DFT results

HfNbSnC (P63mc); r²SCAN; volume: 16 A^3/atom
barium phosphide (BaP<sub>5</sub>) (#11); r2SCAN+rVV10; spectral reflectance R(λ) at 450 nm: 31 %; spectral reflectance R(λ) at 550 nm: 29 %; spectral reflectance R(λ) at 633 nm: 27 %; spectral reflectance R(λ) at 650 nm: 27 %
La4AgAuN (Cmcm); r²SCAN; ε″ (interband, 0.5 eV): 43; ε″ (interband, 0.75 eV): 25; ε″ (interband, 1 eV): 24; ε″ (interband, 1.25 eV): 18; ε″ (interband, 1.5 eV): 15; ε″ (interband, 2 eV): 15
BaOsO4I (C2/m); r2SCAN+rVV10; formation energy relative to the convex hull: 87 meV/atom; atomisation energy per atom: 5.00 eV atom⁻¹; crystallographic density D<sub>x</sub>: 5.45 g cm⁻³; ΔE<sub>f</sub> with SOC: -1.616 eV atom⁻¹
Ba<sub>2</sub>Ir<sub>2</sub>Ge<sub>2</sub>B (#12); r²SCAN; product of resistivity and electron mean free path along the least favourable axis: 74.2 ×10⁻¹⁶ Ω m²
rubidium sodium cerium sulfide (Rb<sub>3</sub>NaCe<sub>2</sub>S<sub>6</sub>) (#12); HSE; calculated energy gap: 2.5 eV
Ag2CdP2S6 (C2/c); HSE; calculated smallest direct gap: 2.92 eV; calculated E<sub>g</sub> (with SOC): 2.91 eV; vs expt.: band gap = 2.49 eV (298 K, diffuse reflectance)
NaPb2NpBr8 (P2/m); r2SCAN+rVV10; volume: 35 A^3/atom
strontium titanium oxide (Sr<sub>2</sub>TiO<sub>4</sub>) (#14); r²SCAN; G: 39.2 GPa; E: 102 GPa; ν: 0.30; crystallographic density D<sub>x</sub>: 4.40 g cm⁻³; incompressibility K: 84.6 GPa; elastic anisotropy index Aᵁ: 0.44; vs expt.: Sr2TiO4 (I4/mmm): density = 4.7 g/cm³
La2HgO2S2 (P42/nmc); r²SCAN; formation energy relative to the convex hull: 22 meV/atom; atomisation energy per atom: 5.36 eV atom⁻¹; crystallographic density D<sub>x</sub>: 6.56 g cm⁻³; ΔE<sub>f</sub> with SOC: -2.524 eV atom⁻¹
V12GaSi3 (Pmmm); r²SCAN; bulk modulus: 199 GPa
Y3Pt2CuIn3 (P-62m); r²SCAN; bulk modulus: 101 GPa